Computed values

RhTeCl [C2/m], atomically thin sheet, 1-layer slab / rVV10 / ionisation energy: 5.61 eV
Y2OS2 [P21/c], S-site Br (5-fold site), 1 of 16 replaced / DFT (r2SCAN) / cell parameter a: 8.337 Å / b-axis length: 6.902 Å / c: 6.856 Å / average distance from the dopant site to its 5 nearest neighbors: 2.979 Å / change in average atomic volume: 0.818 %
NiAs-type PtSn / r2SCAN+rVV10 / average DOS within approximately ±0.4 eV of the Fermi level: 0.332 states/eV per atom
InAl7N8 [Pm], N-site O (site 2 of 8), 1 of 16 replaced / r2SCAN+D3(BJ) (remark: doubtful: it includes the strain energy of another functional's geometry) / ΔE_sub: 0.01 eV
BaIrNiZn [R3m], (11-20) surface, 4.3 Å film / BEEF-vdW / workfunction: 3.67 eV
Sr2TiO3F2 [P4/nmm] / GW (G0W0@r2SCAN) / calculated maximum bandgap in the neighbourhood of the Fermi energy: 4.526 eV / calculated HOMO-LUMO gap: 4.526 eV [expt.: band gap = 3.36 eV (powder, 295 K, diffuse reflectance)]
ZrNbCGe [P-3m1], neutral Nb antisite on the Ge site, calculated in a cell of 32 atoms / DFT (r2SCAN) / average DOS within approximately ±0.4 eV of the Fermi level: 0.424 states/eV per atom
NaLi3Be4Sb4 [I4mm] / MGGAC / direction-averaged hole mass mh (harmonic mean): 0.296 m_e
PbAt2 [R-3m], atomically thin sheet, N = 3 layers / HLE17 / ionisation energy: 7.13 eV
MgCdS2 [Pmmn], (010) surface, 15.9 Å film / SCAN+rVV10 / ionisation energy: 5.55 eV
Ba2ThCu2S5 [C2/m], neutral S antisite on the Cu site, 30-atom host supercell, chemical potentials taken from the elemental phases / MACE-MPA-0 (machine-learned potential) / defect formation enthalpy ΔHf: 1.07 eV
Ca8AuBi5 [I-4], neutral interstitial Bi, 28-atom host supercell, chemical potentials taken from the elemental phases / DFT (r2SCAN) (remark: doubtful: it includes the strain energy of another functional's geometry) / defect formation enthalpy ΔHf: 0.08 eV